First-principles data

Ta3Te2 (I4/mmm), gap: HSE06
functional: r2SCAN+rVV10, with independent particles
thickness giving an optical density (OD) of 3 at a wavelength of 193 nm: 40 nm
film n at 193 nm: 1.63
Im(ñ) of the film at 193 nm: 2.69

orthorhombic perovskite InO3Y
functional: HSE06
calculated band gap Eg: 4.34 eV
observed: InO3Y (P63cm): band gap 3.8 eV (powder, diffuse reflectance edge)

MnNiO6Sb2 (C2/c), temperature: 300
functional: Boltzmann equation in the hybrid HSE06
HSE06 mean relative line width of the phonon modes at room temperature from the Peierls-Boltzmann equation: 2.13 %
κC/(κP + κC) at room temperature (phonon BTE, HSE06): 9.21 %

Fe3Na5O10Sb2 (P1)
functional: r2SCAN+U, with HSE06's ε∞
maximum zone-center phonon frequency with LO-TO splitting: 653 1/cm
Δn(0): 1.71

Mg2ZnGa3 (Cmcm)
functional: r2SCAN, with independent particles
Im(ñ) of the film at 248 nm: 2.76
film n at 248 nm: 0.37

GaGd2O7Sb (Imma), compare: mixture
functional: PBEsol
PBEsol equilibrium volume: 12.25 Å³/atom
PBEsol formation energy: -2.598 eV per atom
largest magnetic moment on any atom in GGA-PBEsol: 6.77 μB

C15 HfV2 (Fd-3m)
functional: PBEsol
bulk modulus K: 156 GPa
observed: bulk modulus 117 GPa (sound velocity)

AsLi3 (P6_3/mmc)
functional: r2SCAN
κL along the highest-κ direction at room temperature (r2SCAN, BTE): 3.35 W/m·K

Cu2O3 (R-3c)
functional: Boltzmann equation in r2SCAN+U
remark: without scattering by spins
r2SCAN+U Boltzmann-transport phonon thermal conductivity anisotropy factor (highest/lowest direction) at room temperature: 1.15
r2SCAN+U BTE phonon thermal conductivity κph in the direction of poorest heat conduction at room temperature: 30.66 W/m·K
κl,avg at room temperature from r²SCAN+U: 32.2 W/m·K

CdSe (P6_3mc)
functional: HSE06
average volume per atom: 29.0 Å³/atom

Al5Mn4Ru (P4/m)
functional: r2SCAN
calculated density: 5.46 g/cm³
formation energy ΔEcp relative to the most competing phases: 57 meV per atom
atomization energy per atom: 4.09 eV per atom
DOS at the Fermi level: 0.49 per eV per atom

TlCrO3 (Pnma)
functional: r2SCAN+U+rVV10
calculated band gap Eg: 0.47 eV